Calculated properties

| Compound | Symmetry | Case | expt. | Method | Remark | Result |
|---|---|---|---|---|---|---|
| tetragonal TiRu3RhAl3 | P4mm, no. 99 | Mn dopant on a Ti site, 1 in 4 | - | r2SCAN | doubtful | ΔE_sub 1.45 eV |
| tetragonal TaNi14Zn | P4/mmm, no. 123 | neutral Ta-on-Ni antisite (site 2 of 5), 32-atom cell, from the pure elements | - | PET-OMat-S (machine-learned potential) | - | defect formation energy -1.16 eV |
| tetragonal TaTe4 | P4/mcc, no. 124 | - | TaTe4 (P4cc): volume 28.89 Å³/atom (diffraction) | optB86b-vdW | - | atomic volume 29.5 Å3/atom |
| fcc VH2 | - | Mo dopant on a vanadium site, 1 in 16 | - | r2SCAN | - | ΔE_sub 0.99 eV |
| orthorhombic GeSi2 | Fmmm, no. 69 | Ga dopant on a Ge site (next to 2 Ge and 2 Si), 1 in 12 | - | PET-MAD-S 1.6 (machine-learned potential) | - | ΔE_sub 0.12 eV |
| monoclinic Mg8Pt4Pd2ZnIn | P2/m, no. 10 | - | - | PBEsol | - | average DOS within approximately ±0.4 eV of the Fermi level 0.314 states/eV per atom; alloy formation enthalpy from the R-3m parent compounds Mg4Pt2PdIn and Mg4Pt2PdZn 1.739 meV atom⁻¹ |
| hexagonal La6RhSn2 | P-62m, no. 189 | - | - | PBEsol | - | average DOS within approximately ±0.2 eV of the Fermi level 1.262 states/eV per atom; shear modulus (VRH average) 18.60 GPa; Hill-averaged Young's modulus 49.89 GPa; elastic constant C11 78.32 GPa; elastic constant C12 41.96 GPa; elastic constant C13 41.62 GPa |
| monoclinic InGaSSe | Cm, no. 8 | freestanding sheet, 1 layer | - | HSE06@PBE | - | IP 5.86 eV |
| trigonal Pd2In3 | P-3m1, no. 164 | Cu dopant on an In site (11-fold site), 1 in 18 | - | vdW-DF | - | average DOS within approximately ±0.4 eV of the Fermi level 0.334 states/eV per atom |
| orthorhombic HfCoAl2 (001) surface | Cmcm, no. 63 | 13.2 Å film | - | r2SCAN | - | γ_surf 2.16 J/m2 |
| triclinic In2Ga6P3As5 | P1, no. 1 | neutral As-on-Ga antisite (site 4 of 6), 32-atom cell | - | r2SCAN | - | average nearest-neighbor outward relaxation at the defect site 0.134 Å; maximum atomic displacement in the host lattice 0.167 Å |
| monoclinic In3Ga3As4Sb2 | Pm, no. 6 | - | - | r2SCAN | - | computed energy of the lowest unoccupied state relative to the highest occupied state 0.000 eV |
| orthorhombic Sr2Cu3O5 | Cmmm, no. 65 | Br dopant on an O site (site 1 of 3), 10% Br | - | PBEsol | - | average DOS within approximately ±0.4 eV of the Fermi level 0.215 states/eV per atom |
| cubic Fr2NaAlCl6 | Fm-3m, no. 225 | Pb dopant on a Na site, 1 in 4 | - | PBEsol | - | ΔE_sub 3.80 eV |
| BaAl4Se7 | Pc | neutral Al vacancy (site 1 of 4), 24-atom cell | - | HSE06 | - | average nearest-neighbor outward relaxation at the defect site -0.332 Å; maximum atomic displacement in the host lattice 1.284 Å |
| monoclinic Ni4ZnO5 (100) surface | C2/m, no. 12 | 4.3 Å film | - | HSE06 | not the ground state | magnetization M 0.40 μB/atom |